Q: What does r2SCAN give for Ca$_{3}$MoP$_{3}$ (space group R$\bar{3}$)?
A: The calculated least direct gap is 0.64 eV.

Q: What does HSE06 give for BaIBr (space group P3m1)?
A: The calculated least direct gap is 5.08 eV.
Experiment gives BaIBr (Pnma) a band gap of 5.58 eV (measured exciton peak).

Q: What does HSE06 give for Ba$_{2}$YAuO$_{4}$ (space group P4/mmm)?
A: The calculated least direct gap is 3.01 eV.

Task: estimate the HSE06 result for Li$_{2}$AgLuCl$_{6}$ (space group P$\bar{3}$1c).
Answer: calculated least direct gap 5.41 eV

Q: What does HSEsol give for CsNaCdTe$_{2}$ (space group I$\bar{4}$m2)?
A: The calculated least direct gap is 1.94 eV, the density is 4.92 g/cm³ and the energy above competing phases is 7 meV/atom.

Q: What does r2SCAN+rVV10 give for V$_{2}$WI$_{12}$ (space group P$\bar{3}$1m)?
A: The calculated least direct gap is 0.33 eV.

Task: estimate the r2SCAN result for WO$_{3}$ (space group Pm$\bar{3}$m).
Answer: calculated least direct gap 2.02 eV
As measured, WO3 (P21/c) has a smallest direct gap of 3.5 eV (direct optical gap, photoelectrochemical).

Q: What does PBE0 give for NaH$_{2}$P$_{3}$O$_{6}$F$_{6}$ (space group C2/c)?
A: The calculated least direct gap is 8.40 eV and the density is 1.59 g/cm³.

Task: estimate the HSE06 result for Sr$_{2}$CaBr$_{6}$ (space group R$\bar{3}$).
Answer: calculated least direct gap 5.59 eV

Task: estimate the HSE06 result for RaBa2Br6 (space group I4/mmm).
Answer: calculated least direct gap 5.87 eV

Task: estimate the HSE06 result for RbRe$_{3}$Br$_{10}$ (space group C2/m).
Answer: calculated least direct gap 1.53 eV and calculated band gap with spin-orbit coupling 1.51 eV

Task: estimate the HSE06 result for Zn$_{4}$AlP (space group F$\bar{4}$3m).
Answer: calculated least direct gap 2.74 eV, density 1.59 g/cm³ and energy above competing phases 562 meV/atom

Task: estimate the r2SCAN result for La$_{2}$Si$_{2}$O$_{7}$ (space group C2/m).
Answer: calculated least direct gap 5.15 eV

Task: estimate the HSE06 result for CsAlO$_{2}$ (space group Fd$\bar{3}$m).
Answer: calculated least direct gap 6.15 eV

Q: What does HSE06 give for cubic perovskite CsCaF$_{3}$ (space group Pm$\bar{3}$m)?
A: The calculated least direct gap is 9.25 eV.

Task: estimate the r2SCANh result for SrAcCuH$_{6}$ (space group P3m1).
Answer: calculated least direct gap 1.78 eV, density 6.09 g/cm³ and energy above competing phases 88 meV/atom

Task: estimate the HSE06 result for LiHf$_{2}$AsSe$_{3}$ (space group P$\bar{1}$).
Answer: calculated least direct gap 0.93 eV

Q: What does HSE06 give for K$_{2}$AgF$_{6}$ (space group C2/m)?
A: The calculated least direct gap is 2.28 eV and the density is 3.53 g/cm³.

Q: What does HSE06 give for RbNaPtC$_{2}$ (space group P$\bar{3}$m1)?
A: The calculated least direct gap is 1.08 eV.

Q: What does HSE06 give for KLiF$_{2}$ (space group P4/mmm)?
A: The calculated least direct gap is 7.75 eV.

Task: estimate the r2SCAN+U result for NaNi$_{2}$TeO$_{6}$ (space group C2).
Answer: calculated least direct gap 0.90 eV

Task: estimate the PBE result for RbGdO$_{2}$ (space group Fd$\bar{3}$m).
Answer: calculated least direct gap 2.91 eV

Task: estimate the PBE0 result for MgB2O4 (space group C2).
Answer: calculated least direct gap 7.70 eV and density 2.67 g/cm³

Q: What does r2SCAN+U give for knorringite (Mg$_{3}$Cr$_{2}$Si$_{3}$O$_{12}$)?
A: The calculated least direct gap is 4.00 eV.